Computed values

crystal; space group; system; theory; remark; magnetic moment [μB per atom]; measured
Au2CrInO4; C2/m; -; PBEsol+U; not the ground state; 0.0; -
K2FeGeTe4; I-42m; [001] axis strained uniaxially by -1%; r2SCAN+rVV10; -; 0.5; -
FeCu4S4; I-42m; [001] axis strained uniaxially by +3%; HSE; -; 0.4; -
Y3Fe2Zn; P4/mmm; -; r²SCAN; doubtful: it relaxed to a cell whose proportions differ from the given one's by over 8%; 0.6; -
GdRhH6; R-3m; -; HSE; -; 0.9; -
MnFeAl3; Cmcm; -; GGA-PBEsol; -; 0.3; -
MnRh2Al3; P4/mmm; -0.75% biaxial strain in the (001) plane; optB88-vdW; -; 0.4; -
MnRu2Sn; P4/mmm; -; HSE; -; 0.9; -
VSnS3Se; Pm; -; DFT-LDA; doubtful: it relaxed to a cell whose proportions differ from the given one's by over 8%; 0.0; -
Zr3V3SiAs2; P-62m; -; GGA-PBEsol; -; 0.3; -
Fe3O4; Fd-3m; -; DFT-LDA; doubtful: the run may have ended in a false, metastable or unconverged electronic or spin state; 0.9; saturation moment per atom = 0.586 μB (approximate)
rhombohedral BiFeO3; R3c; +1% biaxial strain in the (10-10) plane; HSE; -; 0.0; BiFeO3 (perovskite): saturation moment per atom = 0.01 μB (in a saturating field, 5 K, weak ferromagnetism of canted antiferromagnet, epitaxial film, SQUID magnetometry)
CuAl2O4 spinel; -; -; SOGGA; -; 0.1; -
RuCuBi2O6; R3; at 4 GPa; PBEsol+SOC; "not the ground state; doubtful: the run may have ended in a false, metastable or unconverged electronic or spin state"; 0.0; -
ordered Fe2Sb0.5As0.5; Imma; -; r²SCAN; -; 1.8; -
PtMn; P4/mmm; +2.25% equibiaxial strain in (110); HSE; -; 0.0; -
TiTe2; I4/mmm; -; DFT-LDA; -; 0.4; -
Cu2FeI4; I-42m; -; GGA-PBEsol; -; 0.0; -
YCr2Ga2C; P4/mmm; -; GGA-PBEsol; -; 0.1; -
VSnS2Se2; P-3m1; -; HSEsol; -; 0.2; -
ZrCo2As2; I4/mmm; -; DFT-LDA; -; 0.2; -
L12 FePt3; Pm-3m; +1.6% equibiaxial strain in (001), other strain components zero; WC; not the ground state; 1.1; unstrained Fe0.25Pt0.75 (alloy, Fm-3m): saturation moment per atom = 0.94 μB (4.2 K, magnetization)
GdCo2Ge2; I4/mmm; -; PBEsol+SOC; not the ground state; 1.4; -
TiNbCo6; P4/mmm; -; GGA-PBEsol; -; 0.6; -